Simulation summary

Formula	Space group	System	Functional	Remark	Atomic volume [Å3/atom]	measured
PrCu₂B₂	Fmmm	-	PBEsol+U	-	13	-
Al3BN2Sb2	P3m1	-	HSE	-	16	-
MgLaPd₂	R3̄m	-	LDA	-	20	-
MgLaPtAu	R3m	-	BEEF-vdW	-	23	-
A15 Nb₃Sb	-	at 8 GPa	r²SCAN	-	18	Nb3Sb (Pm-3n) at ambient pressure: volume 18.19 Å³/atom (diffraction)
CsAuMnTe₂	Cmme	-	MACE-MPA-0 (machine-learned potential)	not the ground state	36	-
Ba₄As	Pm3̄m	-	r²SCAN	-	57	-
damiaoite (PtIn₂)	-	+1.2% (111) biaxial strain	LDA	-	21	unstrained PtIn2 (Fm-3m): volume 21.48 Å³/atom (diffraction)
PtN2O2	R-3m	-	MACE-MPA-0+D3(BJ) (machine-learned potential)	-	15	-
SiC	I212121	at 10 GPa	HSE	-	10	SiC (R3m) at ambient pressure: volume 10.35 Å³/atom (diffraction)
silver(I) oxide (Ag₂O)	Fm3̄m	-	r²SCAN	-	15	Ag2O (Pn-3m): volume 17.50 Å³/atom (diffraction)
W₃Mo	Pm3̄n	-	EAM (force field)	-	17	-